{"formula": "CdPbBr6 (cadmium lead bromide)", "sg": "R-3", "xc": "BEEF-vdW", "calculated band gap [eV]": 0.19}
{"formula": "InNiSb (indium nickel antimonide)", "sg": "F-43m", "xc": "DFT-PBEsol", "resistivity at 300 K [μΩ cm]": 11.1}
{"formula": "ScCu2AlO4 (scandium copper aluminum oxide)", "sg": "P-3m1", "xc": "DFT-r2SCAN", "volume [Å³/atom]": 11.3}
{"formula": "spinel CdIn2O4", "sg": "Fd-3m", "case": "uniaxial ε_[001] = +1%, ε⊥ = 0", "xc": "DFT-HSE06", "remark": "without LO-TO splitting", "highest zone-center phonon [cm-1]": 602}
{"formula": "YTiS (yttrium titanium sulfide)", "sg": "P4/nmm", "xc": "DFT-r2SCAN", "density of states within about 0.2 eV of the Fermi level [states/eV per atom]": 0.426, "spin polarisation near the Fermi level [%]": -19.40, "largest spin moment on one atom [μB]": 0.723}
{"formula": "InGa3PSbAs2", "sg": "Pmm2", "xc": "HISS", "volume [Å³/atom]": 24.5}
{"formula": "SnSi3Ge4", "sg": "Pm", "xc": "DFT-HSE06", "formation energy [eV/atom]": 0.06}
{"formula": "Ba2MgTeO6", "sg": "Fm-3m", "xc": "DFT-PBEsol", "bulk modulus [GPa]": 125}
{"formula": "LaRh2B2P", "sg": "I4/mmm", "xc": "DFT-r2SCAN", "formation energy [eV/atom]": -0.73}
{"formula": "Mg7ZnO8 (magnesium zinc oxide)", "sg": "Pmmm", "xc": "DFT-PBEsol", "lowest optical phonon at the zone centre (negative if imaginary) [cm⁻¹]": 138.6, "mean lattice thermal conductivity at 300 K [W/(m K)]": 20.33, "mean lattice thermal conductivity at 300 K with a single isotope of each element [W/(m K)]": 21.28}
{"formula": "CrB-type MnB", "xc": "DFT-PBEsol", "volume [Å³/atom]": 8.1, "lab value": "MnB (Pnma): volume 8.58 Å³/atom (diffraction)"}
{"formula": "intermetallic TiNb2Sn", "sg": "Ama2", "xc": "SevenNet-0 (machine-learned potential)", "bulk modulus [GPa]": 152}
{"formula": "intermetallic BaSrAgBi", "sg": "F-43m", "case": "6 GPa", "xc": "PBEsol+D3", "calculated band gap [eV]": 0.00}
{"formula": "intermetallic Cd2Ag3", "sg": "Immm", "case": "uniaxial ε_[001] = -4.5%, ε⊥ = 0", "xc": "PET-OMat-S (machine-learned potential)", "remark": "without LO-TO splitting", "highest zone-center phonon [cm-1]": 149}
{"formula": "hexagonal diamond Sn", "sg": "P63/mmc", "case": "-1% biaxial strain in the (0001) plane", "xc": "GFN1-xTB (tight binding)", "remark": "without LO-TO splitting", "highest zone-center phonon [cm-1]": 227, "lab value": "unstrained Sn (β-Sn, I41/amd): highest zone-centre phonon 132.5 cm⁻¹ (Γ5 mode, neutron scattering)"}
{"formula": "La3P2Se", "sg": "C2/m", "xc": "DFT-HSE06", "calculated band gap [eV]": 0.00}
{"formula": "Li2HgSnTe4 (lithium mercury tin telluride)", "sg": "I-42m", "xc": "DFT-PBEsol", "volume [Å³/atom]": 31.9}
{"formula": "TiMoSi2", "sg": "Pmn21", "xc": "SevenNet-0 (machine-learned potential)", "shear modulus (Hill average) [GPa]": 47.02, "Young's modulus (Hill average) [GPa]": 129.3, "Poisson's ratio (Hill average)": 0.375, "longitudinal speed of sound in a polycrystal [km/s]": 6.385, "transverse speed of sound in a polycrystal [km/s]": 2.852, "elastic Debye temperature [K]": 394.1}
{"formula": "Ga3AlN3As", "sg": "Pm", "case": "biaxial ε∥ = -2.4%, (001) plane", "xc": "DFT-PBEsol", "calculated band gap [eV]": 0.00}
{"formula": "TiRh4Zn2Mg", "sg": "P4/mmm", "xc": "DFT-PBEsol", "bulk modulus [GPa]": 185}
{"formula": "Hg2Cd4SeTe5", "sg": "P3m1", "xc": "Stillinger-Weber (force field)", "volume [Å³/atom]": 32.9}
{"formula": "NaAsS2", "sg": "R-3m", "xc": "DFT-PBEsol", "remark": "doubtful", "hole mass (harmonic mean over directions) [m_e]": 0.846}
{"formula": "MgGaNO", "sg": "Pca21", "xc": "PBE0", "calculated smallest direct gap [eV]": 4.149}
{"formula": "Sn3As2SeS5", "sg": "P1", "case": "biaxial ε∥ = -0.5%, (010) plane", "xc": "PET-OMAD-S (machine-learned potential)", "remark": "without LO-TO splitting", "highest zone-center phonon [cm-1]": 340}